Calculated properties

## Pb2O3 (P2_1/c, monoclinic)
DFT-PBE results
remark: doubtful
electron effective mass: 1.61 electron masses

## Ag (Fm-3m)
DFT-PBE results
elastic constant C44: 43.74 GPa
Poisson's ratio (Hill average): 0.359
longitudinal speed of sound in a polycrystal: 3.617 km/s
transverse speed of sound in a polycrystal: 1.695 km/s
elastic Debye temperature: 217.6 K
experimental value: C44 46.12 GPa (fcc, single crystal, 300 K), Poisson's ratio 0.37 (polycrystal, 295 K), longitudinal speed of sound 3.71 km/s (polycrystal), transverse speed of sound 1610 m/s (298 K), Debye temperature 225 K (compiled low-temperature limit)

## NbTe2, nanosheet, -1.2% biaxial strain in its plane
PBEsol+SOC results
work function: 5.0 eV

## TaRuO4 (P2_1/c, monoclinic), +2.4% uniaxial strain along [001]
DFT-PBEsol results
longest distance from Ta to its first shell of neighbours: 2.029 Å
mean transverse strain: -0.863 %

## CuCo2Ni (P4/mmm, tetragonal)
LAK results
density of states within about 0.2 eV of the Fermi level: 0.789 states/eV per atom
mean Fermi velocity: 3.143 10⁵ m/s
spin polarisation near the Fermi level: -72.30 %
largest spin moment on one atom: 1.992 μB

## Ba2YTaF12 (C222, orthorhombic)
AM05 results
calculated smallest direct gap: 4.807 eV

## PbCd6S7 (R3m, rhombohedral)
PET-OMat-S (machine-learned potential) results
volume: 27 Å³ per atom

## ordered In0.5Ga0.5P (Cm, monoclinic), at 1 GPa
HSE06@PBE results
calculated band gap: 2.0 eV
experimental value: In0.5Ga0.5P (phase not stated): band gap 1.83 eV (p-type)

## PtPdSn8 (C222, orthorhombic), -1% uniaxial strain along [100]
DFT-PBEsol results
calculated band gap: 0.0 eV

## zincblende GaN
DFT-PBEsol results
remark: without LO-TO splitting
highest zone-center phonon: 534 cm⁻¹
experimental value: highest zone-centre phonon 552 cm⁻¹

## ordered In0.75Ga0.25Te (I422, tetragonal), at 1 GPa
DFT (r2SCAN) results
change in volume: -3.876 %

## CPb3 (Pm, monoclinic), -1.2% uniaxial strain along [100]
DFT-PBEsol results
lattice constant a: 7.865 Å
lattice constant b: 3.554 Å
lattice constant c: 12.18 Å
density: 9.285 g/cm³
mean distance to the nearest neighbour: 2.485 Å
shortest distance from C to its first shell of neighbours: 1.286 Å

## Ga3PAs2 (Imm2, orthorhombic)
DFT-PBEsol results
lattice constant a: 3.948 Å
lattice constant b: 11.84 Å
lattice constant c: 5.584 Å
density: 4.961 g/cm³
mean distance to the nearest neighbour: 2.387 Å

## LiNdCr2O6 (Pmc21)
PBE+U results
formation energy: -2.5 eV per atom

## VSn2PtS8, nanosheet, -0.8% biaxial strain in its plane
DFT-PBE results
magnetic moment: 0.1 μB per atom

## CdZn3F8 (C2/m)
PET-MAD-S 1.6 (machine-learned potential) results
shear modulus (Hill average): 32.38 GPa
Young's modulus (Hill average): 87.12 GPa
Poisson's ratio (Hill average): 0.345
longitudinal speed of sound in a polycrystal: 5.150 km/s
transverse speed of sound in a polycrystal: 2.504 km/s
elastic Debye temperature: 362.5 K